DFT results

Cd₂GaTaP₄ [Pmm2] by HSE06+D3(BJ)-ATM -> calculated widest gap near the Fermi level 0.704 eV, calculated gap between filled and empty levels 0.704 eV
Bi₂SSeTe [R3m], nanosheet, 1 layer thick by PET-OMat-S+D3(BJ) (machine-learned potential) -> cleavage energy 0.35 J/m2
Cd2Hg2ZnTe5 [R3m], (11-20) surface, 4.6 Å film by DFT (LDA) -> calculated band gap 1.78 eV
SrCu₂O₃ [Cmmm] by DFT (LDA) -> density of states within about 0.4 eV of the Fermi level 0.298 states/eV per atom
K₂Mg₂SbAs [Imma] by DFT (PBEsol) -> mean distance from Sb to its 4 nearest neighbours 2.908 Å
Na₃TaNb₂O₉ [Amm2] by DFT (r2SCAN) -> formation energy -2.82 eV/atom
ordered Al₀.₅Ga₀.₅N(100) [Pca2₁], 5.5 Å thick layer by DFT (PBEsol) (remark: doubtful: it includes the strain energy of another functional's geometry) -> surface energy 1.86 J/m2
SnGe₃Se₂Te₂ [Pm], neutral vacant Ge site (Va_{Ge}) (site 1 of 3), 32-atom supercell, referenced to the pure elements by PET-MAD-S 1.6 (machine-learned potential) -> formation energy 0.23 eV
wurtzite indium(III) arsenide(101̄0), 3.7 Å thick layer by DFT (PBEsol) -> calculated band gap 1.36 eV [experiment: InAs (wurtzite, P63mc): band gap = 0.48 eV (nanostructure, 10 K, polarized photocurrent spectroscopy)]
ZnPtF₆ [R3̄], Mn substitutional on Zn (Mn_{Zn}), 1 in every 4 substituted by DFT (PBEsol) (remark: doubtful) -> net spin moment of the cell 5 μB, largest spin moment on one atom 3.798 μB
B6P [R-3m], neutral B-on-P antisite, 28-atom cell by DFT (r2SCAN) (remark: doubtful: the moment doesn't fit the electron count, so bands are partly filled on this k-mesh) -> net spin moment of the cell 1.151 μB, largest spin moment on one atom 0.193 μB
Ta₂TiMoC₂ [P3m1], Nb substitutional on Ti (Nb_{Ti}), 1 in every 4 substituted by DFT (PBEsol) -> substitution energy 0.11 eV
cuprostibite (dicopper antimonide), (001) surface, 18.4 Å thick layer by PBEsol+D3(BJ) (remark: doubtful: it includes the strain energy of another functional's geometry) -> surface energy 1.28 J/m2
yttrium niobate(001) [P2/c], 5.3 Å thick layer by DFT (PBEsol) -> ionization potential 7.27 eV
CaAg(010) [Cmcm], 5.7 Å thick layer by DFT (LDA) (remark: doubtful) -> surface energy 0.77 J/m2
NaLaO2 [R-3m], (11-20) surface, 7.3 Å film by PBE+D3 -> electron affinity 0.58 eV
ordered Mg₀.₅Cd₀.₅S [Cm] by DFT (PBEsol) -> mean electronic relative permittivity 5.051, long-wavelength refractive index (mean over directions) 2.247
Pt₂ZnAg [P4/mmm], neutral Zn-on-Pt antisite (Zn_{Pt}), 32-atom supercell, referenced to the pure elements by r2SCAN+SOC (remark: doubtful: it includes the strain energy of another functional's geometry) -> formation energy -0.50 eV
Si2GeO6 [C2] by MACE-MPA-0 (machine-learned potential) -> energy of mixing from SiO2 and GeO2 in the P3121 structure 8.070 meV/atom
LuOs₃B₂ [P6/mmm], Pt substitutional on Os (Pt_{Os}), 1 in every 18 substituted by r2SCAN+SOC -> density of states within about 0.4 eV of the Fermi level 0.509 states/eV per atom
1T-TiSe2 [P-3m1], sheet, 5 layers by PBE+D3(BJ) -> mean distance to the nearest neighbour 2.543 Å, height between the outermost atoms 26.75 Å, mean spacing of the layers 5.902 Å
tantalum(V) oxide [Cmmm], N substitutional on O (N_{O}) (site 2 of 3), with 5% nitrogen by BLYP -> calculated widest gap near the Fermi level 1.325 eV, calculated gap between filled and empty levels 0.803 eV [experiment: undoped Ta2O5 (Amm2): band gap = 4.0 eV (powder, diffuse reflectance)]
Ga₂Al₂As₃Sb(112̄0) [R3m], 6.2 Å thick layer by DFT (PBE) -> electron affinity 4.79 eV
perovskite potassium magnesium hydride by DFT (PBEsol) -> lattice constant a 3.969 Å [experiment: a = 4.028 Å (293 K, X-ray powder diffraction)]